Computed values

Crystal	Space group	System	Method	Remark	Result	experiment
Mg4SiGe	P4/mmm	uniaxial strain ∥ [100]: +3%	PET-MAD-S 1.6+D3(BJ) (machine-learned potential)	without LO-TO splitting	highest Γ-point phonon frequency 346 cm^-1	-
MgO	Fm-3m	+1.6% biaxial strain in the (111) plane, other dimensions held	DFT-PBE	-	total (electronic + ionic) dielectric constant 11.9	unstrained MgO (NaCl type, Fm-3m): static permittivity 10 (at 1 MHz)
CrNbN2	P-6m2	-	MACE-MPA-0 (machine-learned potential)	not the ground state	volume 9.8 A^3/atom	-
MnS	Cmc2_1	shear strain of +1.5% between the [100] and [010] directions	DFT-PBEsol	-	net magnetization 0.00 Bohr magnetons per atom	-
orthorhombic SiS2	-	-	PBE+D3(BJ)	without LO-TO splitting	highest Γ-point phonon frequency 612 cm^-1	highest zone-centre phonon 630 cm⁻¹ (bulk chain structure of edge-sharing tetrahedra, Raman)
CsLuSeTe	Pmm2	-	LAK	-	computed electronic band gap 1.69 eV	-
WMo6C7	P-6m2	-	WC	-	mean density of states in a window of roughly ±0.4 eV centred on EF 0.213 states/eV per atom	-
Pb3SnO	Pm-3m	-	LAK	-	volume 27.9 A^3/atom	-